{"formula": "cubic BaZrO3", "case": "-1.2% uniaxial strain along [001]", "xc": "rigid-ion Morse (force field)", "volume [Å³/atom]": 14.7, "observed": "unstrained BaZrO3 (Pm-3m): volume = 14.73 Å³/atom (diffraction)"}
{"formula": "Se4 Sn1 W1", "sg": "P-6m2", "case": "on the lattice of WSnS4", "xc": "LDA", "theoretical band gap [eV]": 0.00}
{"formula": "C", "case": "atomically thin sheet, +0.75% uniaxial strain in its plane, at right angles to a shortest lattice vector", "xc": "AIREBO (force field)", "energy relative to the unstrained cell [meV/atom]": 1.316, "uniaxial stress, positive in tension [N/m]": 2.279}
{"formula": "Hf1 S2 Se2 Sn1", "case": "atomically thin sheet, +1.5% biaxial strain in its plane", "xc": "PBEsol", "energy relative to the unstrained cell [meV/atom]": 4.407, "mean in-plane stress, positive in tension [N/m]": 1.206}
{"formula": "Te2 W1", "case": "atomically thin sheet", "xc": "HSE06@PBE", "electron affinity [eV]": 3.28}
{"formula": "ordered Ge0.125Si0.875", "sg": "Cm", "case": "at 1 GPa", "xc": "PET-MAD-S 1.6 (machine-learned potential)", "remark": "without LO-TO splitting", "top optical phonon [cm-1]": 510}
{"formula": "SnPtS4", "sg": "P3m1", "xc": "PBE+D3(BJ)", "mean electron mass [m_e]": 0.55}
{"formula": "Mo1 N1 W1", "sg": "P2/m", "case": "+3% shear strain between [010] and [100]", "xc": "LAK", "density of states within about 0.2 eV of the Fermi level [states/eV per atom]": 0.525}